compound  symmetry  case  method  V/N [Å^3/atom]  observed
RbCeOSe  Pmm2  -  MACE-MPA-0 (machine-learned potential)  33  -
HfTi4N5  R-3m  -  DFT-PBEsol  10  -
InAl2BN4  Cm  -  DFT-PBEsol  10  -
cubic Ca3AsI3  Pm-3m  -  DFT (LDA)  32  -
half-Heusler HfNiSi  -  -3% biaxial strain in the (001) plane  SevenNet-0 (machine-learned potential)  16  -
ZrGeSi2O8  P3m1  -  MACE-MPA-0 (machine-learned potential)  21  -
CuAu-I ordered InGaAs2  P-4m2  -  PET-MAD-S 1.6 (machine-learned potential)  26  -
AgBiO2  R-3m  -  DFT-PBE  16  -
Cd5S3Se2  Cm  -3% biaxial strain in the (001) plane  Stillinger-Weber (force field)  25  -
BeCdZnTe3  P3m1  -  SevenNet-0+D3(BJ) (machine-learned potential)  28  -
B2 cobalt monoaluminide  Pm-3m  at 10 GPa  revTPSS  11  -
D019 yttrium trialuminide  P6_3/mmc  -  DFT-r2SCAN  20  -
Ca2TiRuO6  I4/m  -  MACE-MPA-0 (machine-learned potential)  12  -
titanium orthosilicate  Cmmm  +1% biaxial strain in the (010) plane  PET-MAD-S 1.6 (machine-learned potential)  9  -
Ga2SbAs  P-4m2  -  PET-MAD-S 1.6 (machine-learned potential)  26  -
TaNb3VN5  R3m  -  DFT-PBEsol  10  -
GeSi3  Cmcm  +4.5% uniaxial strain along [001]  DFT-r2SCAN  21  -
TiMo6  Fmmm  -  EAM (force field)  16  -
rutile germanium oxide  P4_2/mnm  -1.2% biaxial strain in the (001) plane  DFT-PBEsol  9  unstrained GeO2 (P42/mnm): volume 9.22 Å³/atom (diffraction)
chalcopyrite zinc germanium diarsenide  I-42d  -  BLYP  26  volume 22.40 Å³/atom (diffraction)
Ba2TiTaO6  P4/mmm  +1% biaxial strain in the (001) plane  MACE-MPA-0 (machine-learned potential)  14  -
FeB-type hafnium monosilicide  Pnma  +1.2% biaxial strain in the (100) plane  DFT-PBEsol  17  unstrained HfSi (Pnma): volume 16.97 Å³/atom (diffraction)
SnZnSeTe  P4/mmm  -  DFT (LDA)  24  -
ScSbSe2Te  P2/m  -  PBE+D3(BJ)  27  -